Calculations on CaMgAu4 (F-43m) with r2SCAN meta-GGA yield a density of states within about 0.2 eV of the Fermi level of 0.519 states/eV per atom.
With mBEEF, we obtain for Ta3Rh5 (Cmmm) (+2.4% biaxial strain parallel to (010), zero out-of-plane strain) a density of states within about 0.2 eV of the Fermi level of 0.730 states/eV per atom.
In experiments on unstrained Ba2FeMoO6 (Fm-3m), the ordered moment is 4.1 μB (for Fe, 10 K, neutron powder diffraction). With SOGGA, we obtain for cubic double perovskite barium ferromolybdate (ε_biax = -1.6% in the (110) plane) a density of states within about 0.2 eV of the Fermi level of 0.184 states/eV per atom, a spin polarisation near the Fermi level of -99.97 % and a largest spin moment on one atom of 3.700 μB.
With HSE06 hybrid DFT, we obtain for Au6InSn2 (C2/m) (shear strain of +2.25% between the [100] and [010] directions) a density of states within about 0.2 eV of the Fermi level of 0.287 states/eV per atom.
With OFR2, we obtain for ScBiO2 (R-3m) (lattice parameters set to LuBiO2 values) a density of states within about 0.2 eV of the Fermi level of 0.120 states/eV per atom.
Calculations on B2 AgCd (ε_biax = +0.75% in the (001) plane) with WC yield a density of states within about 0.2 eV of the Fermi level of 0.254 states/eV per atom, a mean Fermi velocity of 15.13 10⁵ m/s, an energy relative to the unstrained cell of 0.463 meV/atom and a mean in-plane stress, positive in tension of 0.231 GPa.
With LAK, we obtain for Lu2IrCo (P4/mmm) (at 10 GPa) a density of states within about 0.2 eV of the Fermi level of 0.317 states/eV per atom, a mean Fermi velocity of 6.388 10⁵ m/s, a spin polarisation near the Fermi level of 7.34 % and a largest spin moment on one atom of 1.341 μB.
Calculations on HfSnPtTe6 (P3m1) with rev-vdW-DF2 yield a density of states within about 0.2 eV of the Fermi level of 0.433 states/eV per atom.
Calculations on CoNi2Se4 (C2/m) (+1% biaxial strain in the (010) plane) with TM yield a density of states within about 0.2 eV of the Fermi level of 0.611 states/eV per atom.
With HSE06 hybrid DFT, we obtain for TaRh2 (Immm) (on the lattice of TaPd2) a density of states within about 0.2 eV of the Fermi level of 0.608 states/eV per atom and a mean Fermi velocity of 4.549 10⁵ m/s.
With MS0, we obtain for MoNi2Ga (P4/mmm) a density of states within about 0.2 eV of the Fermi level of 0.772 states/eV per atom and a mean Fermi velocity of 3.946 10⁵ m/s.
With r2SCAN meta-GGA, we obtain for Mn2Co4AlGe (P4/mmm) (+3% uniaxial strain along [001], other dimensions held) a density of states within about 0.2 eV of the Fermi level of 0.497 states/eV per atom, a spin polarisation near the Fermi level of 45.95 %, a largest spin moment on one atom of 3.164 μB, an energy relative to the unstrained cell of 8.680 meV/atom and a uniaxial stress, positive in tension of 7.913 GPa.
Calculations on niobium disulphide (NbS2) (R-3m) (uniaxial strain ∥ [11-20]: -2%) with HISS yield a density of states within about 0.2 eV of the Fermi level of 0.465 states/eV per atom and a mean Fermi velocity of 5.691 10⁵ m/s.
With HSE06 hybrid DFT, we obtain for ZrNiSi2 (Pmn21) a density of states within about 0.2 eV of the Fermi level of 0.203 states/eV per atom.
Calculations on CoFe5 (Amm2) with HSE03 yield a density of states within about 0.2 eV of the Fermi level of 0.537 states/eV per atom, a spin polarisation near the Fermi level of -61.56 % and a largest spin moment on one atom of 2.952 μB.
Calculations on Sc4PdNi3 (R-3m) (ε_biax = -3% in the (0001) plane) with SOGGA yield a density of states within about 0.2 eV of the Fermi level of 0.660 states/eV per atom, an energy relative to the unstrained cell of 19.22 meV/atom and a mean in-plane stress, positive in tension of -6.507 GPa.
With PBEsol+SOC, we obtain for V2MoSi2 (P4/mbm) a density of states within about 0.2 eV of the Fermi level of 0.880 states/eV per atom.
With rVV10, we obtain for Ti3Mo (Imma) (remark: doubtful: the average over energy may be far from the value at the Fermi level itself, and can even change the other way) a density of states within about 0.2 eV of the Fermi level of 1.255 states/eV per atom.
With DFT (PBEsol), we obtain for FeSi-type chromium monogermanide (uniaxial strain ∥ [111]: -1.5%) a density of states within about 0.2 eV of the Fermi level of 0.979 states/eV per atom, a spin polarisation near the Fermi level of 26.76 %, a largest spin moment on one atom of 0.729 μB, an energy relative to the unstrained cell of 2.395 meV/atom and a uniaxial stress, positive in tension of -3.939 GPa.
With r2SCAN meta-GGA, we obtain for PdPt2AsTe (P21/m) a density of states within about 0.2 eV of the Fermi level of 0.452 states/eV per atom.
Calculations on MoPt (Pmma) (ε_biax = -1.5% in the (001) plane) with HSEsol yield a density of states within about 0.2 eV of the Fermi level of 0.383 states/eV per atom and a mean Fermi velocity of 6.084 10⁵ m/s.
With v2-sregTM, we obtain for Ir3PtMn (R3m) (under 2.5 GPa pressure) a density of states within about 0.2 eV of the Fermi level of 1.071 states/eV per atom, a spin polarisation near the Fermi level of -1.46 % and a largest spin moment on one atom of 1.620 μB.
With r2SCAN meta-GGA, we obtain for VCu6In (P4/mmm) (on the lattice of VPd6In) a density of states within about 0.2 eV of the Fermi level of 0.399 states/eV per atom, a spin polarisation near the Fermi level of -14.33 % and a largest spin moment on one atom of 2.268 μB.
With SCAN+rVV10, we obtain for Y2Ag (P-62m) (under 4 GPa pressure) a density of states within about 0.2 eV of the Fermi level of 0.610 states/eV per atom.
Calculations on Zr4HfSiN2 (P-6m2) (+1.2% biaxial strain in the (0001) plane) with mBEEF yield a density of states within about 0.2 eV of the Fermi level of 0.600 states/eV per atom.
With vdW-DF-C09, we obtain for LaBiO2 (R-3m) a density of states within about 0.2 eV of the Fermi level of 0.151 states/eV per atom and a mean Fermi velocity of 10.49 10⁵ m/s.
Calculations on C40 niobium disilicide (ε_biax = +1.5% in the (10-10) plane) with DFT-LDA yield a density of states within about 0.2 eV of the Fermi level of 0.401 states/eV per atom.
Calculations on Zr4NbN4 (I4/m) with r2SCAN meta-GGA yield a density of states within about 0.2 eV of the Fermi level of 0.315 states/eV per atom.
With TASK, we obtain for HfNi4S4 (I-42m) a density of states within about 0.2 eV of the Fermi level of 0.813 states/eV per atom.
Calculations on CoNi3Se4 (P-43m) (-1.5% biaxial strain parallel to (110), zero out-of-plane strain) with r2SCAN meta-GGA yield a density of states within about 0.2 eV of the Fermi level of 0.616 states/eV per atom, a spin polarisation near the Fermi level of 48.65 %, a largest spin moment on one atom of 1.629 μB, an orbital moment of the most magnetic element of 0.063 μB, an energy relative to the unstrained cell of 3.309 meV/atom and a mean in-plane stress, positive in tension of -1.942 GPa.
Calculations on Mo3RuCN (Imm2) (+1% uniaxial strain along [100]) with DFT-LDA (remark: doubtful: the average over energy may be far from the value at the Fermi level itself, and can even change the other way) yield a density of states within about 0.2 eV of the Fermi level of 0.689 states/eV per atom.
Calculations on MnAl2 (P4/mmm) with r2SCAN meta-GGA yield a density of states within about 0.2 eV of the Fermi level of 0.438 states/eV per atom, a mean Fermi velocity of 5.073 10⁵ m/s, a spin polarisation near the Fermi level of -25.64 % and a largest spin moment on one atom of 2.232 μB.